DFT (PBE) run on CaFCl (P4/nmm), (001) in-plane biaxial strain of -0.75% finished: cell volume per atom = 17.7 A^3/atom [experiment: unstrained CaFCl (P4/nmm): volume = 17.23 Å³/atom (diffraction)]
PET-MAD-S 1.6 (machine-learned potential) run on LiRh3 (Imm2), (100) in-plane biaxial strain of +1.6% finished: cell volume per atom = 13.5 A^3/atom
DFT (PBEsol) run on MgLaTl (P-62m), uniaxial [11-20] strain of +1.6% finished: cell volume per atom = 27.9 A^3/atom [experiment: unstrained MgLaTl (P-62m): volume = 28.07 Å³/atom (diffraction)]
DFT (PBE) run on LuNbO4 (Cmmm) finished: cell volume per atom = 12.9 A^3/atom
DFT (PBEsol) run on 2H-BaMnO3 (P63/mmc) finished: cell volume per atom = 13.5 A^3/atom [experiment: volume = 13.54 Å³/atom (diffraction)]
DFT (PBEsol) run on WN2 (P63/mmc) finished: cell volume per atom = 9.4 A^3/atom [experiment: WN2 (R-3m): volume = 13.18 Å³/atom (diffraction)]
DFT (PBE) run on cubic perovskite BaTiO3, (001) in-plane biaxial strain of +1% finished: cell volume per atom = 13.2 A^3/atom [experiment: unstrained BaTiO3 (Pm-3m): volume = 13.14 Å³/atom (298 K, diffraction)]
PBE+D3(BJ) run on CdTe, uniaxial [111] strain of -0.5% finished: cell volume per atom = 34.9 A^3/atom [experiment: unstrained CdTe (F-43m): volume = 34.01 Å³/atom (diffraction)]
r2SCAN+D3(BJ) run on Ta3SbO10 (Pmm2) finished: cell volume per atom = 13.7 A^3/atom
rVV10 run on WMoO6 (P21/m), +2% biaxial strain in the (001) plane finished: cell volume per atom = 13.0 A^3/atom
DFT-LDA run on BiBr (C2/m) finished: cell volume per atom = 32.6 A^3/atom
r2SCAN meta-GGA run on Ga5AlN6 (P31m) finished: cell volume per atom = 11.2 A^3/atom
r2SCAN meta-GGA run on ordered Hf0.375Ti0.625N (P2/m) finished: cell volume per atom = 10.3 A^3/atom
DFT (PBE) run on Sn5Si (P3m1) finished: cell volume per atom = 34.2 A^3/atom
PET-OMat-S (machine-learned potential) run on TaNbC2 (P4/mmm) finished: cell volume per atom = 11.3 A^3/atom
DFT (PBEsol) run on Ba3Si2 (P43212) finished: cell volume per atom = 32.4 A^3/atom